Calculated properties

optB88-vdW run on wurtzite indium nitride finished: C33 = 211 GPa, C44 = 46.1 GPa, C66 = 52.7 GPa [expt.: InN (P63mc): C33 265 GPa (film, grazing-incidence inelastic x-ray scattering), C44 55 GPa (film, grazing-incidence inelastic x-ray scattering), C66 58 GPa (film, grazing-incidence inelastic x-ray scattering)]
DFT (PBEsol) run on monoclinic Cu6Sn5 finished: C33 = 148 GPa, C44 = 35.6 GPa, C66 = 41.7 GPa
BEEF-vdW run on antifluorite magnesium silicide finished: C33 = 114 GPa, C44 = 48.1 GPa, C66 = 48.1 GPa [expt.: C44 46 GPa]
revTPSS run on NaCl-type potassium bromide finished: C33 = 30.5 GPa, C44 = 5.1 GPa, C66 = 5.1 GPa [expt.: C44 5 GPa (NaCl type, single crystal)]
AM05 run on sillenite-type Bi12TiO20 finished: C33 = 112 GPa, C44 = 22.6 GPa, C66 = 22.6 GPa [expt.: C44 24 GPa (295 K)]
vdW-DF-cx run on calcium platinum oxide CaPtO3 (Cmcm) finished: C33 = 320 GPa, C44 = 69.2 GPa, C66 = 90.8 GPa
r2SCANh run on YAG (YAG) (Ia-3d) finished: C33 = 344 GPa, C44 = 117 GPa, C66 = 117 GPa [expt.: C44 115.1 GPa (295 K)]
MS2 run on zinc-blende indium antimonide (F-43m) finished: C33 = 59.9 GPa, C44 = 27.3 GPa, C66 = 27.3 GPa [expt.: C44 30.71 GPa (single crystal, 300 K)]
vdW-DF-cx run on HoVO4 (holmium orthovanadate) (I41/amd) finished: C33 = 321 GPa, C44 = 47.2 GPa, C66 = 17.8 GPa [expt.: C33 310.5 GPa, C44 48.5 GPa, C66 16.07 GPa]
optB88-vdW run on cassiterite (tin dioxide) finished: C33 = 383 GPa, C44 = 87.2 GPa, C66 = 186 GPa [expt.: C33 449.6 GPa (cassiterite (rutile structure), 298 K), C44 103.1 GPa (cassiterite (rutile structure), 298 K), C66 207.4 GPa (single crystal)]
vdW-DF2 run on Cr3C2 (Pnma) finished: C33 = 402 GPa, C44 = 188 GPa, C66 = 193 GPa
r2SCAN+D4 run on helvite (Be3Mn4Si3O12S) finished: C33 = 172 GPa, C44 = 54.6 GPa, C66 = 54.6 GPa
DFT (PBE) run on hexagonal WC (P-6m2) finished: C33 = 945 GPa, C44 = 300 GPa, C66 = 234 GPa [expt.: C33 972 GPa (single crystal), C44 328 GPa (single crystal, ultrasonic pulse-echo)]
HSEsol run on B1 rubidium bromide finished: C33 = 34.5 GPa, C44 = 4.2 GPa, C66 = 4.2 GPa [expt.: C44 3.86 GPa (single crystal, 220 K)]
DFT (r2SCAN) run on A15 trimolybdenum silicide (Pm-3n) finished: C33 = 498 GPa, C44 = 121 GPa, C66 = 121 GPa [expt.: C44 130 GPa (single crystal, nanoindentation)]
BEEF-vdW run on YbP (ytterbium phosphide) (Fm-3m) finished: C33 = 153 GPa, C44 = 22.9 GPa, C66 = 22.9 GPa [expt.: C44 62 GPa (NaCl structure, single crystal, Brillouin scattering)]
optB88-vdW run on zircon erbium orthovanadate finished: C33 = 314 GPa, C44 = 47.5 GPa, C66 = 19.6 GPa [expt.: C33 313 GPa (Brillouin scattering), C44 50.1 GPa (Brillouin scattering), C66 17.7 GPa (Brillouin scattering)]
r2SCAN+D3 run on cubic cadmium selenide (F-43m) finished: C33 = 64.6 GPa, C44 = 22.2 GPa, C66 = 22.2 GPa
r2SCAN+rVV10 run on NbFeSb (niobium iron antimonide) (F-43m) finished: C33 = 351 GPa, C44 = 73.7 GPa, C66 = 73.7 GPa
vdW-DF-cx run on wurtzite aluminum nitride (P63mc) finished: C33 = 355 GPa, C44 = 111 GPa, C66 = 122 GPa [expt.: C33 402 GPa (wurtzite, Brillouin scattering), C44 118 GPa, C66 135 GPa (wurtzite, 300 K)]
optB86b-vdW run on β-silver iodide (P63mc) finished: C33 = 41.7 GPa, C44 = 3.7 GPa, C66 = 4.1 GPa [expt.: C33 35.4 GPa (β, single crystal, 298 K, constant electric field), C44 3.73 GPa (295 K), C66 3.99 GPa (wurtzite, 298 K)]
r2SCANh run on Bi2MnTe4 (R-3m) finished: C33 = 22.2 GPa, C44 = 10.1 GPa, C66 = 22.5 GPa
RPBE run on Mo2BC (molybdenum borocarbide) (Cmcm) finished: C33 = 541 GPa, C44 = 168 GPa, C66 = 172 GPa
DFT (r2SCAN) run on skutterudite rhodium triantimonide finished: C33 = 194 GPa, C44 = 52.7 GPa, C66 = 52.7 GPa